Simulation summary

orthorhombic Ta2TiW3 (space group Cmmm, orthorhombic) was studied in HSE06 hybrid DFT, where its density of states within about 0.2 eV of the Fermi energy equals 0.826 states/eV per atom.
Within optPBE-vdW, monoclinic NaLi2N9 (space group C2/m, monoclinic) is found to have a me* of 1.45 m_e.
Within PET-MAD-S 1.6 (machine-learned potential), cubic YZrZn4 (space group F-43m, cubic) (fixed YZrAl4 cell) (remark: without LO-TO splitting) is found to have a top zone-centre optical mode of 211 cm-1.
monoclinic AsNS2F6 (space group C2/m, monoclinic) (under 1 GPa) was studied in r2SCAN+D3(BJ), where its calculated direct gap Eg,dir equals 2.593 eV.
cubic Pb3P4 (space group P-43m, cubic) was studied in DFT (PBEsol), where its B0 equals 21 GPa.
Within r2SCAN meta-GGA, trigonal Ga3BP3Sb (space group P3m1, trigonal) is found to have a min. optical phonon freq. at Γ (imag. as negative) of 45.69 cm-1.
Within r2SCAN+rVV10, orthorhombic Ti4Mo3Rh (space group Pmmm, orthorhombic) is found to have an atomic volume of 15 A^3/atom.
rhombohedral LiLu2NbO6 (space group R3, rhombohedral) was studied in DFT (PBEsol) (remark: without LO-TO splitting), where its top zone-centre optical mode equals 711 cm-1.
rhombohedral SrLa2SnO6 (space group R-3, rhombohedral) was studied in r2SCAN meta-GGA, where its calculated band gap Eg equals 4.4 eV.
orthorhombic gadolinium scandate ([001] axis strained uniaxially by -1%) was studied in DFT (PBEsol) (remark: without LO-TO splitting), where its top zone-centre optical mode equals 657 cm-1. When unstrained GdScO3 (Pnma) is measured, the highest zone-centre phonon is 669 cm⁻¹ (single crystal, polarized Raman scattering at room temperature).
Within r2SCAN meta-GGA, orthorhombic Nb4Cu (space group Fmmm, orthorhombic) (fixed Nb4Au cell) is found to have a mean nearest-neighbor separation of 2.773 Å and a mean Cu-site bond distance (CN = 14) of 2.959 Å.
tetragonal TiPtO4 (space group I4_1md, tetragonal) was studied in SevenNet-l3i5 (machine-learned potential) (remark: without LO-TO splitting), where its top zone-centre optical mode equals 757 cm-1.